DFT results

[DFT (r2SCAN)] Pd2 Ta1 in Immm, +3.6% equibiaxial strain in (001): largest Ta–ligand distance in the first coordination shell = 2.977 angstrom, lattice strain Δd/d_0 of the (001) planes = -2.701 %
[DFT (PBEsol)] Fe1 Mn2 Si1 in F-43m (remark: not the ground state; doubtful): E_form = -0.43 eV atom⁻¹
[DFT (PBEsol)] zinc-blende ZnSe in F-43m, at 0.5 GPa: calculated min. direct gap = 1.268 eV; vs experiment: ZnSe (zincblende, F-43m) at ambient pressure: band gap = 2.7 eV (298 K)
[hybrid DFT (HSE06)] Ba1 O2 in Cmcm: calculated E_gap = 4.15 eV
[DFT (PBEsol)] CsNaMg2Sb2 in P-3m1, on the lattice of CsNaCd2Sb2: lowest q = 0 optical phonon frequency ν_opt (minus sign if imaginary) = 45.60 cm^-1
[DFT (r2SCAN)] TiGe3C4 in R3m: average volume per atom = 12.3 Å³ per atom
[rSCAN] Au in R-3m: calculated E_gap = 0.00 eV; vs experiment: Au (Fm-3m): band gap = 0 eV (a metal, no gap)
[hybrid DFT (HSE06)] Al1 Ca2 Nb1 O6 in I4/m: calculated min. direct gap = 4.993 eV
[DD-RSH-CAM] Cs1 F6 K1 Pb1 in P3m1, -1% equibiaxial strain in (0001): calculated E_gap = 9.13 eV
[hybrid DFT (HSE06)] As4 Au4 Ge1 Sn3 in P1: calculated E_gap = 0.34 eV
[DFT (r2SCAN)] Li2CaSi in F-43m: E_form = -0.30 eV atom⁻¹
[DFT (PBEsol)] Mo2RuAg in P4mm (remark: without LO-TO splitting): highest Γ-point phonon frequency = 204 cm^-1